| compound | symmetry | system | method | remark | result | measured |
|---|---|---|---|---|---|---|
| TaNi2Si2 | I4/mmm, tetragonal | - | DFT-PBEsol | without LO-TO splitting | ω_max(Γ) 564 1/cm | - |
| Li2CdSTe | P3m1, trigonal | +4.5% biaxial strain in the (0001) plane, other dimensions held | PET-OMat-S (machine-learned potential) | - | E_strain 20.14 meV/atom; average in-plane stress (σxx + σyy)/2 (tensile > 0) 2.859 GPa | - |
| tetragonal Cr2B | - | +2% uniaxial strain along [001] | revTPSS | - | mean atomic volume 9 Å3/atom | unstrained Cr2B (I4/mcm): volume = 9.67 Å³/atom (diffraction) |
| karrooite (MgTi2O5) | Cmcm | +5.4% shear strain between [010] and [100] | DFT-HSE06 | - | calculated minimum vertical band gap 4.490 eV | unstrained MgTi2O5 (Cmcm): band gap = 3.6 eV (298 K) |
| ordered W0.25Mo0.75 | P2/m, monoclinic | -0.75% uniaxial strain along [001] | PET-OMat-S (machine-learned potential) | - | mean atomic volume 16 Å3/atom | - |
| RhCo3Ni2 | Amm2, orthorhombic | +1.2% biaxial strain in the (001) plane | DFT-PBEsol | - | mean atomic volume 11 Å3/atom | - |
| LaAuGe | P63/mmc, hexagonal | - | MACE-MPA-0 (machine-learned potential) | - | formation enthalpy -0.9 eV atom⁻¹ | - |
| ordered CdSnS0.5Te1.5 | Pmmm, orthorhombic | - | TASK | - | average DOS within approximately ±0.2 eV of the Fermi level 0.141 states/eV per atom | - |
| ordered Mg0.5Cd0.25Zn0.25O | P3m1, trigonal | +2.4% biaxial strain in the (0001) plane | optPBE-vdW | - | electron effective mass 0.26 m₀ | - |
| MgHg2Be2Te5 | Imm2, orthorhombic | - | DFT-r2SCAN | - | mean atomic volume 30 Å3/atom | - |
| beta-As2Te3 | R-3m, rhombohedral | - | HSE06+D3 | - | calculated energy band gap 0.4 eV | As2Te3 (monoclinic, C2/m): band gap = 1.0 eV (0 K) |
| GaAl3BAs5 | R3m, rhombohedral | R3m order with 7% unlike pairs | PET-MAD-S 1.6+D3(BJ) (machine-learned potential) | - | formation enthalpy -0.3 eV atom⁻¹ | - |